Calculated properties

Crystal & Space group & System & lab value & Functional & Remark & Result \\
\hline
trippkeite (CuAs$_{2}$O$_{4}$) & - & - & - & revPBE+D3 & the highest of several in any direction & ν$_{LO}$(Γ) 722 cm⁻¹ \\
KSi$_{2}$P$_{3}$ & C2/c, monoclinic & - & - & optB88-vdW & - & a 10.211 Å; b-axis lattice constant 10.211 Å; unit-cell edge length c 21.047 Å; interaxial angle β 96.97 ° \\
beta-CdP2 & P43212 & on the r2SCAN structure & band gap 2.02 eV (single crystal, 293 K) & G₀W₀@r2SCAN & - & calculated energy band gap 2.2 eV \\
barium tin sulfide BaSn$_{2}$S$_{5}$ & Pccn, orthorhombic & at the r2SCAN+rVV10 geometry & - & r2SCAN0 & - & calculated direct band gap 3.48 eV \\
Cr5B3 & I4/mcm & - & formation enthalpy -248.9 kJ/mol (tetragonal, 298 K) & r2SCAN+D3 & - & E$_{f}$ -0.3 eV/atom \\
Be & P63/mmc & - & a = 2.286, c = 3.583 Å (hcp, 291 K) & r2SCAN+D4 & - & a 2.256 Å; unit-cell edge length c 3.564 Å \\
KH$_{3}$Se$_{2}$O$_{6}$ & Pbcn, orthorhombic & - & - & B3LYP & - & cell volume per atom 15 Å3/atom \\
Ca3Cr2Si3O12 & Ia-3d & - & a = 11.999 Å (garnet, 299 K, X-ray diffraction) & r2SCAN meta-GGA & - & a 12.001 Å \\
C15 Laves phase CeIr$_{2}$ & - & - & - & r2SCAN0 & - & E$_{f}$ -0.9 eV/atom \\
orthorhombic TiPd martensite & - & - & - & rVV10 & - & spin magnetic moment of Ti 0.00 μB \\
yttrium aluminum oxide YAlO$_{3}$ & Pnma, orthorhombic & - & - & rVV10 & - & isotropic modulus of rigidity 111 GPa; E (polycrystalline average) 278 GPa; Poisson's ratio of a randomly oriented polycrystal 0.256; elastic stiffness c11 291 GPa; elastic stiffness c12 128 GPa; elastic stiffness c13 116 GPa \\
iseite (Mn$_{2}$Mo$_{3}$O$_{8}$) & - & - & ordered moment 4.3 μB (for Mn, 4.2 K, neutron powder diffraction) & r2SCAN0 & - & spin magnetic moment of Mn 4.24 μB; spin magnetic moment of Mo 0.00 μB \\
potassium indium sulfide KInS$_{2}$ & C2/c, monoclinic & at the r2SCAN+rVV10 geometry & - & HISS & - & calculated direct band gap 3.75 eV \\
ZnCr2O4 & Fd-3m & - & volume 10.32 Å³/atom (298 K, diffraction) & vdW-DF3-opt2 & - & cell volume per atom 10 Å3/atom \\
lanthanum gold germanide LaAu$_{2}$Ge$_{2}$ & I4/mmm, tetragonal & - & - & r2SCAN0 & - & cell volume per atom 21 Å3/atom \\
Li$_{3}$NiCoMnO$_{6}$ & C2, monoclinic & - & - & HSEsol & - & cell volume per atom 8 Å3/atom \\
Ca3WO6 & P21/c & - & a = 5.546, b = 5.809 Å (powder X-ray diffraction, on the paper's own axes) & r2SCAN+D4 & - & a 5.514 Å; b-axis lattice constant 5.801 Å; unit-cell edge length c 9.666 Å; interaxial angle β 124.47 ° \\
B1 BaO & - & - & C44 35.5 GPa (single crystal, 293 K, ultrasonic) & r2SCAN+D4 & - & elastic stiffness c33 135 GPa; elastic stiffness c44 34.4 GPa; elastic stiffness c66 34.4 GPa \\
intermetallic YGa$_{2}$ & P6/mmm, hexagonal & - & formation enthalpy -204.3 kJ/mol (powder, high-temperature direct synthesis calorimetry) & BEEF-vdW & - & E$_{f}$ -0.6 eV/atom \\
MgB4 & Pnma & - & formation enthalpy -71.93 kJ/mol (calorimetry) & SCAN & - & E$_{f}$ -0.2 eV/atom \\
CsCl-type TlBr & Pm-3m & - & zone-centre TO phonon 43 cm⁻¹ (table mostly at 300 K) & r2SCAN meta-GGA & without LO-TO splitting & ω$_{max}$(Γ) 33 cm⁻¹ \\
alpha-CoI2 & P-3m1 & - & - & HSEsol & in its own antiferromagnetic order & net magnetic moment μ 0.0 Bohr magnetons per atom \\
orthoferrite SmFeO$_{3}$ & Pnma, orthorhombic & - & a = 5.592, b = 7.708, c = 5.399 Å (296 K, diffraction, on the paper's own axes) & r2SCAN0 & - & a 5.583 Å; b-axis lattice constant 7.670 Å; unit-cell edge length c 5.361 Å \\
chalcopyrite AgGaSe$_{2}$ & - & structure from r2SCAN relaxation & band gap 1.8 eV & B3LYP & - & calculated direct band gap 1.60 eV \\